Formula; Space group; Method; Remark; Result; observed
trigonal LuGaTeO6; P312; r2SCANh; -; enthalpy of formation -2.23 eV per atom; -
tetragonal LiMnVF6 (lithium manganese vanadium fluoride); P42nm; r2SCAN+U; -; enthalpy of formation -3.13 eV per atom; -
trigonal MgAs2O6; P-31m; HSE06; -; theoretical band gap Eg 5.29 eV; -
CuZrF6; I4/m; r2SCAN; -; average volume per atom 15.8 Å³ per atom; -
cubic CaGeF6; Fm-3m; r2SCAN; -; average volume per atom 16.5 Å³ per atom; -
HTB-iron trifluoride; Cmcm; r2SCAN+U; -; average volume per atom 14.9 Å³ per atom; FeF3 (R-3c): volume = 12.98 Å³/atom (diffraction)
hexagonal Os7Ir2Cu intermetallic; P-6m2; PBE; -; average volume per atom 14.2 Å³ per atom; -
trigonal VCoAsTe; P3m1; r2SCAN; -; "D_calc 7.29 g/cc; energy above the convex hull of competing phases 149 meV/atom; crystal binding energy relative to isolated atoms 3.92 eV per atom; DOS(EF) 0.57 per eV per atom"; -
trigonal HfPS2; P-3m1; r2SCAN+rVV10; -; average volume per atom 22.0 Å³ per atom; -
tetragonal NaBaOs2O6 (sodium barium osmium oxide); P4/mmm; r2SCAN; -; "maximum magnetic moment on an individual atom 0.79 μB; Js 0.00 T; spin polarization ratio at the Fermi energy (absolute value) 0.0 %; energetic preference for ferromagnetism over the lowest-lying alternative ordering -44 meV per magnetic atom"; -
orthorhombic terbium orthoniobate (TbNbO4); Imm2; r2SCAN; 4f moments left out; magnetic moment per atom 0.00 Bohr magnetons per atom; -
ZnF2; I-42d; PBE; -; magnetic moment per atom 0.00 Bohr magnetons per atom; -
hexagonal BaTi6S8 (barium titanium sulfide); P-6; r2SCAN; -; enthalpy of formation -1.73 eV per atom; -
In17Mo4S32; Cmm2; r2SCAN; the magnetic order is undecided; magnetic moment per atom 0.02 Bohr magnetons per atom; -
hexagonal Sc3Ir2Ga3 intermetallic; P-6m2; PBE; -; magnetic moment per atom 0.00 Bohr magnetons per atom; -
hexagonal HoHSe; P-6m2; r2SCAN; 4f moments left out; magnetic moment per atom 0.00 Bohr magnetons per atom; -